With DFT (PBEsol), we obtain for the (110) surface of YScInN3 [I4mm] (7.0 Å film) a surface energy of 1.00 J/m². With PBE+D3(BJ), we obtain for a two-dimensional crystal of VS2 (vanadium disulfide) [P-3m1, No. 164] (2 ML) a mean distance to the nearest neighbour of 2.332 Å, a height between the outermost atoms of 8.582 Å and a mean spacing of the layers of 5.624 Å. With HSE03, we obtain for the (0001) facet of ilmenite nickel titanate (d_slab = 9.2 Å) an electron affinity of 3.14 eV. With PBE+D3(BJ), we obtain for the (11-20) facet of Ga5P2As3 [R3m, No. 160] (d_slab = 7.9 Å) (remark: doubtful: it includes the strain energy of another functional's geometry) a surface energy of 0.86 J/m². In the lab, InCl (P213) shows a formation enthalpy of -186.2 kJ/mol (298.15 K). With PET-MAD-S 1.6 (machine-learned potential), we obtain for InCl (indium(I) chloride) [Cmcm, No. 63] a formation energy of -0.98 eV per atom. Calculations on a Hg dopant on an Al site (next to 1 Al and 3 S) in Al2SeS [P-6m2, No. 187] (1 of 16 replaced) with DFT (LDA) (remark: doubtful: it includes the strain energy of another functional's geometry) yield a substitution energy of 1.67 eV. With WC, we obtain for the (0001) facet of CoCu2 [P-3m1, No. 164] (d_slab = 12.7 Å) (remark: doubtful: it includes the strain energy of another functional's geometry) a surface energy of 1.72 J/m². Calculations on a Si dopant on an Al site in TlAlF4 (thallium tetrafluoroaluminate) [I4/mcm, No. 140] (1 of 4 replaced) with DFT (PBE) yield a theoretical widest gap near the Fermi level of 3.623 eV and a theoretical gap between filled and empty levels of 0.000 eV. With DFT (PBEsol), we obtain for GaAlB2N4 [Cm] (remark: doubtful) an electron effective mass of 0.73 electron masses. Calculations on a two-dimensional crystal of CrSBr (chromium sulfide bromide) with DFT (PBEsol) yield an electron affinity of 5.25 eV. Calculations on Cd3S2Te [I-4m2] with DFT (r2SCAN) yield a volume of 28.4 Å³ per atom. With PBE+D3(BJ), we obtain for a neutral Sn-on-S antisite (next to 2 Nb and 1 Sn) in NbSnS4 [P2/m, No. 10] (supercell of 24 atoms) a mean outward shift of the defect site's first shell of neighbours of 0.200 Å and a largest shift of a host atom of 0.493 Å. Calculations on the (10-10) facet of yuanjiangite (AuSn) (d_slab = 15.3 Å) with DFT (PBE) yield a mean distance to the nearest neighbour of 2.840 Å, a distance between the film's outermost nuclei of 13.52 Å and a shortest distance between two atoms of 2.803 Å. Calculations on an Ag dopant on a Cu site in CuMnO2 [P-1, No. 2] (1 of 8 replaced) with LDA+U yield a net spin moment of the cell of 0.001 μB and a largest spin moment on one atom of 3.746 μB. Calculations on Na2Zn3Te4 [P-43m, No. 215] with DFT (PBEsol) yield a hole mass (harmonic mean over directions) of 0.244 m_e, a shear modulus (Hill average) of 7.37 GPa, a Young's modulus (Hill average) of 20.59 GPa, an elastic constant C11 of 46.65 GPa, an elastic constant C12 of 26.39 GPa and an elastic constant C44 of 5.95 GPa. Calculations on the (11-20) surface of Ga2AlP2As [P3m1] (3.9 Å film) with HSE06@PBE yield an ionization energy of 6.03 eV. Calculations on the (110) facet of cubic indium nitride (d_slab = 5.3 Å) with DFT (PBE) yield an ionization energy of 5.15 eV. Calculations on NbWO4 [Cmmm, No. 65] with DFT (r2SCAN) yield a lattice constant a of 6.993 Å, a lattice constant b of 7.056 Å, a lattice constant c of 2.771 Å, a density of 8.276 g/cm³, a mean distance to the nearest neighbour of 1.989 Å and a shortest distance between two atoms of 1.947 Å. With PBE+D3, we obtain for the (11-20) facet of Ag2LiCl2Br [P3m1, No. 156] (d_slab = 3.8 Å) a theoretical smallest direct gap of 2.647 eV. Calculations on a two-dimensional crystal of VSnS3Se [Cm, No. 8] (layer number N = 1) with PBE+D3(BJ) yield a cleavage energy of 0.41 J/m². Calculations on neutral H in an interstitial position in Ga3V3N8 [Pm, No. 6] (pure-element reservoirs, 28-atom supercell) with DFT (PBEsol) yield a formation energy of -0.61 eV. Calculations on a Pb dopant on a Ca site in BaCaTi2O6 [Pmm2, No. 25] (1 of 4 replaced) with DFT (PBEsol) (remark: doubtful: it includes the strain energy of another functional's geometry) yield a substitution energy of 4.15 eV. Calculations on an Ag dopant on a Zn site in MgZnTe2 [P-4m2, No. 115] (1 of 8 replaced) with DFT (PBEsol) yield a lattice constant a of 4.414 Å, a lattice constant c of 6.313 Å, a mean distance from the doped site to its 4 nearest neighbours of 2.739 Å and a change in volume per atom of 0.474 %. With DFT (LDA), we obtain for the (110) facet of HP3-silicon disulfide (d_slab = 9.7 Å) an electron affinity of 4.51 eV. Calculations on a neutral Zn vacancy defect (next to 4 Te) in Zn5SSe2Te2 [Cm, No. 8] (pure-element reservoirs, 30-atom supercell) with WC (remark: doubtful: it includes the strain energy of another functional's geometry) yield a formation energy of 1.05 eV. With DFT (PBEsol), we obtain for NaInF4 [R-3m] a lattice constant a of 3.822 Å and a lattice constant c of 18.21 Å. Calculations on a neutral Tl vacancy defect in TlVC2 [R3m, No. 160] (pure-element reservoirs, 28-atom supercell) with DFT (PBE) yield a formation energy of 2.53 eV. Calculations on a two-dimensional crystal of ZrSSe [P6_3mc, No. 186] (layer number N = 1) with DFT (r2SCAN) (remark: doubtful) yield an ionization energy of 6.79 eV. Calculations on the (11-20) facet of Ba2OS [P3m1, No. 156] (d_slab = 9.2 Å) with DFT (LDA) yield an ionization energy of 4.14 eV. As measured, the (110) surface of GaSb (F-43m) has an ionisation energy of 4.91 eV ((110) face). With DFT (PBE), we obtain for the (110) facet of cubic gallium antimonide (d_slab = 6.6 Å) an ionization energy of 4.61 eV. Calculations on a neutral Pb vacancy defect in PbCdSeTe [R3m, No. 160] (+3% biaxial epitaxial strain on (0001) (ordered-phase indexing), 28-atom simulation cell, elemental phases as reference) with DFT (LDA) yield a formation energy of 1.57 eV. Calculations on a neutral S vacancy defect in WS2 (tungsten disulfide) [P6_3/mmc, No. 194] (24-atom simulation cell, S-rich chemical potentials) with rev-vdW-DF2 yield a formation energy of 3.55 eV.